{"formula": "K2Na2O4Sn", "sg": "No. 12", "xc": "r2SCAN", "mean electron effective mass [electron masses]": 0.39}
{"formula": "tellurium(IV) oxide (TeO2)", "sg": "No. 43", "case": "ε_biax = +3% in the (001) plane, all other strains zero", "xc": "r2SCAN", "energy relative to the unstrained cell [meV/atom]": 11.21, "mean in-plane stress, positive in tension [GPa]": 3.513}
{"formula": "SrMnIrAs2", "sg": "F222", "xc": "SevenNet-0 (machine-learned potential)", "volume [Å³ per atom]": 20}
{"formula": "beta-copper(I) aluminate", "xc": "HSE06", "volume [Å³ per atom]": 11, "measured": "CuAlO2 (R-3m): volume 10.04 Å³/atom (diffraction)"}
{"formula": "Ga3PdSc2", "sg": "No. 156", "xc": "r²SCAN+SOC", "volume [Å³ per atom]": 18}
{"formula": "ILiMgSe", "sg": "No. 160", "xc": "r2SCAN", "mean electron effective mass [electron masses]": 0.26}
{"formula": "Mg2Pb3S5", "sg": "No. 166", "xc": "rev-vdW-DF2", "mean electron effective mass [electron masses]": 0.34}
{"formula": "CdPb5S2Se4", "sg": "No. 1", "xc": "MACE-MPA-0 (machine-learned potential)", "remark": "without LO-TO splitting", "highest zone-center phonon frequency [cm⁻¹]": 189}
{"formula": "Ga3B4P7", "sg": "I-4m2", "case": "at 1.5 GPa", "xc": "r²SCAN+rVV10", "computed band gap [eV]": 0.6}
{"formula": "C2N2SnTe2", "sg": "No. 2", "xc": "rVV10", "bulk modulus [GPa]": 16}
{"formula": "Ag2CaSSe3Si", "sg": "No. 1", "xc": "PBEsol", "remark": "doubtful: it relaxed to a cell whose proportions differ from the given one's by over 8%", "bulk modulus [GPa]": 42}
{"formula": "trimagnesium dinitride (Mg3N2)", "sg": "No. 194", "case": "(0001) biaxial strain, ε = +3%", "xc": "PBEsol", "lowest optical phonon at the zone centre (negative if imaginary) [cm⁻¹]": 140.3}
{"formula": "AgH6Rb2Rh", "sg": "No. 164", "xc": "PET-MAD-S 1.6 (machine-learned potential)", "elastic constant C44 [GPa]": 6.99, "Poisson's ratio (Hill average)": 0.261}
{"formula": "cubic magnesium fluorozirconate", "xc": "PBEsol", "bulk modulus [GPa]": 77}
{"formula": "Al3CuTi2", "sg": "No. 166", "case": "(11-20) biaxial strain, ε = +1.5%", "xc": "r2SCAN", "density of states within about 0.2 eV of the Fermi level [states/eV per atom]": 0.456, "spin polarisation near the Fermi level [%]": -42.13, "largest spin moment on one atom [μB]": 0.827, "energy relative to the unstrained cell [meV/atom]": 6.010, "mean in-plane stress, positive in tension [GPa]": 4.145}
{"formula": "Al2As2GaSb", "sg": "No. 119", "xc": "LDA", "transverse speed of sound in a polycrystal [km/s]": 2.876, "elastic Debye temperature [K]": 329.0}
{"formula": "Mg2ScAu", "sg": "P4mm", "xc": "HSE06", "remark": "doubtful: it includes the strain energy of another functional's geometry", "formation energy [eV per atom]": -0.4}
{"formula": "indium monobismuthide (InBi)", "sg": "No. 129", "case": "+1.5% shear deformation between [100] and [001]", "xc": "PBEsol", "density of states within about 0.2 eV of the Fermi level [states/eV per atom]": 0.272, "mean Fermi velocity [10⁵ m/s]": 6.581, "energy relative to the unstrained cell [meV/atom]": 0.649, "shear stress [GPa]": 0.465}
{"formula": "NaLi2P", "sg": "Fm-3m", "xc": "HSE12", "computed band gap [eV]": 2.4}
{"formula": "Ga7N2P2Sb3", "sg": "No. 160", "xc": "optB88-vdW", "density of states within about 0.4 eV of the Fermi level [states/eV per atom]": 0.132}
{"formula": "ordered LaIn0.5Ga0.5", "sg": "No. 123", "xc": "r2SCAN", "density of states within about 0.2 eV of the Fermi level [states/eV per atom]": 0.507, "mean Fermi velocity [10⁵ m/s]": 3.964, "Drude plasma energy (mean over directions) [eV]": 3.345, "Drude plasma energy (in the basal plane) [eV]": 3.374, "Drude plasma energy (along c) [eV]": 3.288, "resistivity times mean free path, ρλ (mean over directions) [10⁻¹⁶ Ω m²]": 25.79}
{"formula": "ordered HfPTe0.5Se0.5", "sg": "No. 44", "xc": "PET-OMat-S (machine-learned potential)", "lowest optical phonon at the zone centre (negative if imaginary) [cm⁻¹]": 89.12}
{"formula": "SrPt2Cd3", "sg": "P6/mmm", "xc": "PBEsol", "formation energy [eV per atom]": -0.4}
{"formula": "alpha-strontium metasilicate", "case": "(100) biaxial strain, ε = -1.6%", "xc": "r2SCAN", "energy relative to the unstrained cell [meV/atom]": 3.967, "mean in-plane stress, positive in tension [GPa]": -2.717}